| compound | space group | case | functional | theoretical smallest direct gap [eV] | experimental value |
|---|---|---|---|---|---|
| H4NF | P63mc | -0.5% biaxial strain in the (0001) plane | HSE06@PBE | 8.516 | - |
| InGaAl2O6 | R3, No. 146 | external pressure of 6 GPa | HSE06@PBE | 5.076 | - |
| Ge<sub>2</sub>SiN<sub>4</sub> | Pm | +2% uniaxial strain along [010], other dimensions held | DFT-LDA | 2.975 | - |
| Li<sub>2</sub>O | Fm-3m | - | HSE06+D3(BJ) | 7.115 | - |
| wurtzite BeTe | - | - | GW (G₀W₀@PBE) | 3.815 | BeTe (F-43m): smallest direct gap 4.1 eV (298 K) |
| SnSiC2 | P63mc | -0.75% uniaxial strain along [11-20] | DFT (PBEsol) | 2.325 | - |
| zinc-blende Si<sub>0.5</sub>Ge<sub>0.5</sub> | F-43m | - | HSE06@PBE | 2.486 | - |
| Li<sub>4</sub>GeO<sub>4</sub> | Cmcm | - | HSE06 hybrid DFT | 6.126 | - |
| Cs2SnBrClI4 | I4mm | +3% biaxial strain in the (001) plane, other dimensions held | r2SCAN meta-GGA | 1.005 | - |
| In2YAlN4 | I-4 | - | HSE06 hybrid DFT | 2.632 | - |
| Ca<sub>4</sub>PBiO | I4mm | +1% biaxial strain in the (100) plane | HSE06@PBE | 1.996 | - |
| Mo2S3Se | P-3m1 | +2% biaxial strain in the (0001) plane | PBE+D3(BJ) | 1.367 | - |
| HfS<sub>2</sub> | P6<sub>3</sub>mc | - | PBE+D3(BJ) | 1.869 | - |
| ordered Sn<sub>0.5</sub>Ge<sub>0.5</sub>Te | Cm | +2.4% shear strain between [001] and [010] | GW (G₀W₀@PBE) | 0.380 | - |
| Sc<sub>4</sub>In<sub>4</sub>AlGaN<sub>10</sub> | Pm | - | HSEsol | 2.948 | - |
| ordered Hf<sub>0.25</sub>Zr<sub>0.75</sub>O<sub>2</sub> | P-4m2 | - | PBE0@PBE | 6.860 | - |
| LiMg<sub>6</sub>GaO<sub>8</sub> | P4/mmm | +2% uniaxial strain along [110] | MS2 | 3.007 | - |
| Al4O5 | Cmcm | at 5 GPa | DFT (PBEsol) | 0.989 | - |
| SnSiGe<sub>2</sub>O<sub>8</sub> | P-1 | - | r2SCAN meta-GGA | 2.108 | - |
| Sr<sub>2</sub>ZnTeO<sub>6</sub> | C2/m | - | HSE06@PBE | 3.370 | band gap 4.14 eV (powder, 298 K, diffuse reflectance) |
| WMoS4 | Pm | - | GW (G₀W₀@PBE) | 2.024 | Mo0.5W0.5S2 (alloy, 2H, P63/mmc): smallest direct gap 1.94 eV (80 K, reflectance spectroscopy) |
| RbZn2BO3H2 | R32 | - | HSE06@PBE | 5.855 | - |
| 6H-SiC | - | started as P63mc | GW (G₀W₀@PBE) | 4.082 | SiC (3C, F-43m): smallest direct gap 6.0 eV (298 K) |
| La2ScAlO6 | R-3 | +1.6% biaxial strain in the (0001) plane, other dimensions held | SCAN | 4.865 | - |